{"compound": "SrMg2In2", "space_group": "I4/mmm", "method": "hybrid DFT (HSE06)", "electronic density of states near the Fermi level (within about 0.2 eV) [states/eV per atom]": 0.394}
{"compound": "L12 Mn3Ge", "space_group": "Pm-3m", "system": "+2.4% uniaxial strain along [001]", "method": "DFT-PBEsol", "wavenumber of the lowest-lying optical phonon at the Brillouin zone centre (negative if imaginary) [cm^-1]": 183.8}
{"compound": "LiS8", "space_group": "P-1", "system": "under an applied pressure of 4.5 GPa", "method": "DFT (LDA)", "electronic density of states near the Fermi level (within about 0.2 eV) [states/eV per atom]": 0.215}
{"compound": "GaSn", "space_group": "P-6m2", "method": "PBEsol+D3(BJ)", "volume [Å3/atom]": 22}
{"compound": "Ba2FeTaO6", "space_group": "Fm-3m", "method": "MN15-L", "remark": "not the ground state", "highest spin magnetic moment among all atomic sites [Bohr magnetons]": 4.275}
{"compound": "Au2ZnSiS4", "space_group": "Pmn2_1", "method": "r2SCAN+D4", "mean high-frequency relative permittivity": 6.800, "direction-averaged n(0)": 2.608}
{"compound": "Sc3AsS2Se4", "space_group": "Cm", "method": "MACE-MPA-0+D3(BJ) (machine-learned potential)", "volume [Å3/atom]": 22}
{"compound": "MgIn2Te4 (magnesium indium telluride)", "space_group": "I-42m", "method": "r2SCAN+D3(BJ)", "calculated smallest direct gap [eV]": 1.178}
{"compound": "C15 NbCr2", "space_group": "Fd-3m", "system": "+1.6% uniaxial strain along [001], other dimensions held", "method": "DFT (r2SCAN)", "wavenumber of the lowest-lying optical phonon at the Brillouin zone centre (negative if imaginary) [cm^-1]": 188.6}
{"compound": "Ca2HfSe4", "space_group": "I4/mmm", "method": "DFT-PBEsol", "E_form [eV per atom]": -1.4}
{"compound": "Mg2CdZnTe4", "space_group": "P-4m2", "method": "PET-OMAD-S (machine-learned potential)", "bulk modulus K [GPa]": 39}
{"compound": "Nowotny–Juza lithium zinc nitride", "experiment": "band gap 1.98 eV (photoacoustic spectroscopy)", "method": "DFT-PBEsol", "calculated VBM–CBM gap [eV]": 0.7}
{"compound": "BeZn2CdTe4", "space_group": "P-42m", "method": "DFT-PBEsol", "elastic stiffness coefficient c13 [GPa]": 39.42, "elastic stiffness coefficient c33 [GPa]": 69.14, "elastic stiffness coefficient c44 [GPa]": 30.09, "Poisson's ratio (Voigt–Reuss–Hill average)": 0.300, "longitudinal wave velocity of the polycrystalline aggregate [km/s]": 3.763, "transverse sound velocity vt of the polycrystalline aggregate [km/s]": 2.012}
{"compound": "Sc2SnS4", "space_group": "C2/m", "method": "PET-OMat-S (machine-learned potential)", "E_form [eV per atom]": -1.5}
{"compound": "Ba3Sr3P3ICl2", "space_group": "Cm", "method": "PET-OMat-S (machine-learned potential)", "E_form [eV per atom]": -1.6}
{"compound": "TiMoGeC3", "space_group": "P3m1", "system": "+0.8% biaxial strain in the (0001) plane", "method": "hybrid DFT (HSE06)", "total energy per atom referenced to zero strain [meV per atom]": 2.094, "average in-plane stress (tensile positive) [GPa]": 3.337}
{"compound": "ordered AlP0.75As0.25", "space_group": "Amm2", "method": "DFT (r2SCAN)", "electron effective mass m* [m_0]": 0.31}
{"compound": "PbCdSSe", "space_group": "P3m1", "method": "DFT-PBEsol", "wavenumber of the lowest-lying optical phonon at the Brillouin zone centre (negative if imaginary) [cm^-1]": 40.59, "mean high-frequency relative permittivity": 9.569, "average κL at room temperature [W/mK]": 2.467, "lattice thermal conductivity κ⊥ (normal to c) at room temperature [W/mK]": 2.723, "mean κ_lat of the monoisotopic crystal at room temperature [W/mK]": 2.484, "direction-averaged n(0)": 3.093}
{"compound": "Ru3Zn", "space_group": "Pmmm", "method": "DFT (r2SCAN)", "electronic density of states near the Fermi level (within about 0.2 eV) [states/eV per atom]": 0.909, "average electron speed at the Fermi level [10⁵ m/s]": 4.186, "Drude ħω_p (rms average over x, y and z) [eV]": 6.278, "product of resistivity and electron mean free path, averaged over directions [10⁻¹⁶ Ω m²]": 6.502}
{"compound": "AlAs (aluminum arsenide)", "system": "+1.5% equibiaxial strain in (001)", "experiment": "unstrained AlAs (cubic, F-43m): band gap 2.16 eV (indirect)", "method": "DD-RSH-CAM", "calculated VBM–CBM gap [eV]": 2.0}
{"compound": "Cd6Zn2SSe7", "space_group": "P3m1", "system": "+3% biaxial strain in the (0001) plane", "method": "HISS", "calculated smallest direct gap [eV]": 2.079, "total energy per atom referenced to zero strain [meV per atom]": 14.05, "average in-plane stress (tensile positive) [GPa]": 2.736}
{"compound": "La2AlGaO6", "space_group": "R-3", "method": "DFT-PBEsol", "wavenumber of the lowest-lying optical phonon at the Brillouin zone centre (negative if imaginary) [cm^-1]": 22.38}
{"compound": "Ti2BiSb3", "space_group": "Fmm2", "method": "DFT (r2SCAN)", "calculated VBM–CBM gap [eV]": 0.0}
{"compound": "Sr3AsBr3", "space_group": "Pm-3m", "method": "DFT (r2SCAN)", "electron effective mass m* [m_0]": 0.41}